* SiSn (Pm-3m): DFT (LDA) mean Fermi velocity 13.98 10⁵ m/s
* Sb (Pm-3m): PW91 mean Fermi velocity 15.57 10⁵ m/s
* Pd-Sc-Hg compound Pd₂ScHg (No. 225), cell parameters taken from Pd₂AuHg: DFT (r2SCAN) (remark: doubtful) mean Fermi velocity 6.419 10⁵ m/s
* WMn2Sn (Fm-3m): revPBE mean Fermi velocity 2.785 10⁵ m/s
* TaC (tantalum monocarbide) (P6<sub>3</sub>/mmc, hexagonal): DFT (LDA) (remark: doubtful) mean Fermi velocity 6.091 10⁵ m/s
* MnTe (manganese(II) telluride) (P6<sub>3</sub>/mmc, hexagonal), +3% isotropic strain within the (11-20) plane: DFT-PBE mean Fermi velocity 3.295 10⁵ m/s, largest spin moment on one atom 3.895 μB; vs experiment: MnTe (P63/mmc): ordered moment 4.62 μB (for Mn, at 2 K, by neutron diffraction, on a single crystal)
* CsCl-type ZnAg: DFT-PBEsol (remark: doubtful) mean Fermi velocity 14.14 10⁵ m/s
* LiMg (P4/mmm): revPBE (remark: doubtful) mean Fermi velocity 9.229 10⁵ m/s
* TaVP<sub>2</sub> (Pmm2, orthorhombic): DFT-PBEsol (remark: doubtful) mean Fermi velocity 2.809 10⁵ m/s
* AgAl3 (P4/mmm), -1% biaxial strain in the (001) plane: DFT-PBE (remark: doubtful) mean Fermi velocity 9.833 10⁵ m/s, energy relative to the unstrained cell 1.932 meV/atom
* CuAu (P4/mmm, tetragonal), with the lattice vectors of CuIn: DFT (r2SCAN) (remark: doubtful) mean Fermi velocity 9.630 10⁵ m/s
* AsTe (P6<sub>3</sub>/mmc, hexagonal), wurtzite-type initial configuration: DFT (LDA) mean Fermi velocity 5.564 10⁵ m/s